Simulation summary

Task: estimate the vdW-DF-C09 result for tetragonal HfTiPb2O6 (P4mm).
Answer: volume 13.2 A^3/atom

In the lab, Cu3Pd (P4/mmm) shows a volume of 12.50 Å³/atom (diffraction).
Q: What does GGA-PBEsol give for orthorhombic Cu3Pd (Pmmm)?
A: The volume is 12.2 A^3/atom.

Q: What does GGA-PBEsol give for rhombohedral SiGe (R3m)?
A: The volume is 21.3 A^3/atom.

Task: estimate the PET-OMAD-S (machine-learned potential) result for IrCu (P-1).
Answer: volume 13.5 A^3/atom

Experiment gives MgH2O2 (P-3m1) a volume of 8.15 Å³/atom (diffraction).
Q: What does PBE+D3(BJ) give for brucite MgH2O2 (P-3m1)?
A: The volume is 7.9 A^3/atom.

Task: estimate the SevenNet-0 (machine-learned potential) result for Ga3AlSe6 (Cm) (remark: doubtful: it relaxed to a cell whose proportions differ from the given one's by over 8%).
Answer: volume 26.4 A^3/atom

Task: estimate the PET-OMat-S (machine-learned potential) result for trigonal ZrSi5C5Sn (P3).
Answer: volume 12.7 A^3/atom

Task: estimate the PET-MAD-S 1.6+D3(BJ) (machine-learned potential) result for orthorhombic Cd5Mg3Te8 (Amm2) (Amm2 configuration, 54% heteroatomic pairs).
Answer: volume 33.9 A^3/atom